We ran MS2 on a Sr dopant on a Mg site (Sr<sub>Mg</sub>) in Mg<sub>2</sub>OsH<sub>6</sub> (Fm-3m) (1 of 8 replaced) and found that its calculated widest gap near the Fermi level is 3.386 eV and its calculated gap between filled and empty levels is 3.386 eV.

When a neutral Sb vacancy (V<sub>Sb</sub>) (site 2 of 3) in GeBiSb<sub>3</sub>Te<sub>7</sub> (P3m1) (supercell of 36 atoms) is calculated with PBE, the calculated widest gap near the Fermi level is 0.347 eV and the calculated gap between filled and empty levels is 0.000 eV.

When GaAlN2 (Cm) is calculated with HSE06@PBE, the calculated widest gap near the Fermi level is 4.042 eV and the calculated gap between filled and empty levels is 4.042 eV.

We ran optB88-vdW on an As dopant on a Te site (As<sub>Te</sub>) in Ga<sub>2</sub>TeSe (R3m) (-1% biaxial strain in the (0001) plane (indexed on the ordered cell), 1 in 7) and found that its calculated widest gap near the Fermi level is 0.261 eV and its calculated gap between filled and empty levels is 0.000 eV. When GaTe0.5Se0.5 (alloy, monoclinic, C2/m) is measured, the band gap is 1.8 eV (nanostructure, photoluminescence).

When a neutral Ga vacancy (V<sub>Ga</sub>) (site 3 of 8) in Ga<sub>8</sub>Se<sub>7</sub>S (P1) (supercell of 32 atoms) is calculated with PBE+D3(BJ) (remark: doubtful), the calculated widest gap near the Fermi level is 0.824 eV.

When a neutral In vacancy in InAlS3 (P63/mmc) (30-atom cell) is calculated with LDA (remark: doubtful: the moment doesn't fit the electron count, so bands are partly filled on this k-mesh), the calculated widest gap near the Fermi level is 1.337 eV and the calculated gap between filled and empty levels is 0.000 eV.

We ran PW91 on F substituting for O (site 3 of 5) in In2GeSiO7 (Cm) (1 in 21) and found that its calculated widest gap near the Fermi level is 2.345 eV and its calculated gap between filled and empty levels is 0.000 eV.

We ran PBE on a neutral Ca vacancy (V<sub>Ca</sub>) in CsCaCl<sub>3</sub> (Cmmm) (-1.5% biaxial strain in the (110) plane of the ordered structure, 30-atom supercell) and found that its calculated widest gap near the Fermi level is 5.352 eV and its calculated gap between filled and empty levels is 0.000 eV.

When a N dopant on an O site (N<sub>O</sub>) (site 6 of 10) in Ta<sub>3</sub>VO<sub>10</sub> (Pm) (x_N = 5%) is calculated with PBE (remark: doubtful), the calculated widest gap near the Fermi level is 0.205 eV.

We ran HSE03 on a neutral Se vacancy (V<sub>Se</sub>) (4-fold site) in Bi<sub>2</sub>Se<sub>3</sub>O<sub>10</sub> (C2/c) (supercell of 30 atoms) and found that its calculated widest gap near the Fermi level is 2.201 eV and its calculated gap between filled and empty levels is 2.201 eV.

We ran PBE on a N dopant on a S site (N<sub>S</sub>) (site 1 of 5) in Hf<sub>2</sub>Sn<sub>2</sub>Se<sub>3</sub>S<sub>5</sub> (P1) (1 of 10 replaced) and found that its calculated widest gap near the Fermi level is 0.497 eV and its calculated gap between filled and empty levels is 0.000 eV.

We ran PBE0 on TiSnS3Se (P3m1) and found that its calculated widest gap near the Fermi level is 1.276 eV and its calculated gap between filled and empty levels is 1.276 eV.

When Si5C3Ge2 (C2) is calculated with PBEsol, the calculated widest gap near the Fermi level is 0.450 eV and the calculated gap between filled and empty levels is 0.450 eV.

We ran PBE on a neutral Mg antisite on the Zn site (Mg<sub>Zn</sub>) in MgZnO<sub>2</sub> (P-4m2) (supercell of 64 atoms) and found that its calculated widest gap near the Fermi level is 1.977 eV and its calculated gap between filled and empty levels is 1.977 eV. Experiment gives Mg0.5Zn0.5O (alloy) a band gap of 4.5 eV (film).

We ran HSE03 on Mo2SSe3 (P3m1) and found that its calculated widest gap near the Fermi level is 1.010 eV and its calculated gap between filled and empty levels is 1.010 eV.

When a neutral interstitial Cu atom (Cu<sub>i</sub>) in GeSi<sub>2</sub>O<sub>6</sub> (C2) (supercell of 36 atoms) is calculated with HSEsol, the calculated widest gap near the Fermi level is 1.885 eV, the calculated gap between filled and empty levels is 1.874 eV, the net spin moment of the cell is 1 μB and the largest spin moment on one atom is 0.250 μB.

We ran HSE06 on a neutral Si antisite on the Zr site (Si<sub>Zr</sub>) in reidite (ZrSiO<sub>4</sub>) (I4<sub>1</sub>/a) (supercell of 24 atoms) and found that its calculated widest gap near the Fermi level is 4.918 eV and its calculated gap between filled and empty levels is 4.918 eV. In the lab, undoped ZrSiO4 (phase not stated) shows a band gap of 6.5 eV.

When a neutral B interstitial in BaB2S4 (Cc) (28-atom cell) is calculated with HSE06@PBE (remark: doubtful), the calculated widest gap near the Fermi level is 1.414 eV.

When a Ge dopant on an Al site (Ge<sub>Al</sub>) in NiAlF<sub>5</sub> (C2/m) (1 of 4 replaced) is calculated with LDA+U (remark: doubtful), the calculated widest gap near the Fermi level is 2.901 eV.

We ran HSE03 on a neutral Se vacancy (V<sub>Se</sub>) in B1 BaSe (supercell of 32 atoms) and found that its calculated widest gap near the Fermi level is 1.440 eV, its calculated gap between filled and empty levels is 0.000 eV, its net spin moment of the cell is 2 μB and its largest spin moment on one atom is 0.020 μB. When undoped BaSe (Fm-3m) is measured, the band gap is 3.58 eV.

When a neutral Sn-on-Si antisite (site 1 of 4) in SnGeSi14 (P-4m2) (32-atom cell) is calculated with PBE0@PBE, the calculated widest gap near the Fermi level is 1.324 eV and the calculated gap between filled and empty levels is 1.324 eV.

When a Si dopant on a Hf site (Si<sub>Hf</sub>) in tetragonal HfO<sub>2</sub> (biaxial ε<sub>∥</sub> = -3% on (001), doping level 1/8) is calculated with HSE06, the calculated widest gap near the Fermi level is 5.619 eV and the calculated gap between filled and empty levels is 5.619 eV. When undoped HfO2 (monoclinic, P21/c) is measured, the band gap is 5.8 eV.

We ran vdW-DF on a Nb dopant on a Ti site (Nb<sub>Ti</sub>) (site 1 of 3) in HfTi<sub>3</sub>O<sub>8</sub> (Cm) (1 of 9 replaced) and found that its calculated widest gap near the Fermi level is 2.413 eV and its calculated gap between filled and empty levels is 0.000 eV.

When a N dopant on an O site (N<sub>O</sub>) (next to 1 Al and 1 Ta) in Pb<sub>2</sub>AlTaO<sub>6</sub> (P4/mmm) (1 of 18 replaced) is calculated with PBE (remark: doubtful: the moment doesn't fit the electron count, so bands are partly filled on this k-mesh), the calculated widest gap near the Fermi level is 1.135 eV and the calculated gap between filled and empty levels is 0.000 eV.